1. Mg4Zn12TeSe15 (Cm): r²SCANh mean atomic volume 24 Å³ per atom
2. LaY2Ga4 (Immm): r2SCAN meta-GGA mean atomic volume 24 Å³ per atom
3. La₃BiS₆ (P2₁/m, #11): r2SCAN meta-GGA mean atomic volume 25 Å³ per atom
4. KV₃O₈ (P2₁/m, #11): r2SCAN meta-GGA mean atomic volume 13 Å³ per atom
5. LaTe₃ (Cmcm, #63): rev-vdW-DF2 mean atomic volume 32 Å³ per atom
6. PtZn2Ga (Fm-3m): r2SCAN meta-GGA mean atomic volume 15 Å³ per atom
7. UHfTa₂C₄ (R3m, #160): r2SCAN meta-GGA mean atomic volume 12 Å³ per atom
8. Sr8Zr7VO24 (P-1): r²SCAN0 mean atomic volume 13 Å³ per atom
9. Ti₂NbGa (Cmcm, #63): r2SCAN meta-GGA mean atomic volume 16 Å³ per atom
10. NdAgAs₂ (P4/nmm, #129): r2SCAN meta-GGA mean atomic volume 22 Å³ per atom [observed: NdAgAs2 (Pmmn): volume 21.34 Å³/atom (diffraction)]
11. Ca₄Ta₆O₁₉ (I23, #197): r2SCAN meta-GGA mean atomic volume 14 Å³ per atom
12. BiCu₃Se₄ (I4̄2m, #121): r2SCAN meta-GGA mean atomic volume 23 Å³ per atom
13. Mg2RhCu3 (R-3m): r2SCAN meta-GGA mean atomic volume 14 Å³ per atom
14. ordered Mg₀.₅Zn₀.₅TiO₃ (R3, #146): r2SCAN meta-GGA mean atomic volume 10 Å³ per atom
15. La₃NbSb₅ (P6₃/mcm, #193): r²SCAN+rVV10 mean atomic volume 28 Å³ per atom
16. ordered Zr₀.₅Ti₀.₅Si (Pmn2₁, #31): r2SCAN meta-GGA mean atomic volume 16 Å³ per atom
17. Sr₂SnSe₄ (Ama2, #40): r2SCAN meta-GGA mean atomic volume 31 Å³ per atom
18. Na2VO3 (Pnma): r²SCAN+rVV10 mean atomic volume 12 Å³ per atom
19. Hg₈Cd₇NbTe₈S₈ (P1, #1): r²SCAN+rVV10 mean atomic volume 30 Å³ per atom
20. Mn4Fe2Ga3 (I4/mmm): r2SCAN meta-GGA mean atomic volume 14 Å³ per atom
21. Ag₂₄CdSn₇ (Imm2, #44): r2SCAN meta-GGA mean atomic volume 19 Å³ per atom
22. delta-TiH₂ (Fm3̄m, #225): r2SCAN meta-GGA mean atomic volume 7 Å³ per atom [observed: volume 7.42 Å³/atom (diffraction)]
23. KAgSn₃ (I4mm, #107): r2SCAN meta-GGA mean atomic volume 29 Å³ per atom
24. AgIr2S4 (Fd-3m): r2SCAN meta-GGA mean atomic volume 19 Å³ per atom
25. Sr₁₀Fe₁₀O₂₇ (Pmm2, #25): r2SCAN meta-GGA mean atomic volume 12 Å³ per atom
26. CdI2-type MgCl₂: r²SCAN+rVV10 mean atomic volume 22 Å³ per atom [observed: volume 22.68 Å³/atom (diffraction)]
27. YPdAg₂ (I4/mmm, #139): r2SCAN meta-GGA mean atomic volume 19 Å³ per atom
28. Hf2Hg (I4/mmm): r²SCAN+rVV10 mean atomic volume 21 Å³ per atom
29. Ta4NbMo3 (Pmmm): r2SCAN meta-GGA mean atomic volume 17 Å³ per atom
30. Fe₃AlSi₂ (P4/mmm, #123): DFT (PBEsol) mean atomic volume 11 Å³ per atom
31. Ti₆C (P3̄1m, #162): r2SCAN meta-GGA mean atomic volume 16 Å³ per atom
32. CaAl5 (Cmcm): r2SCAN meta-GGA mean atomic volume 20 Å³ per atom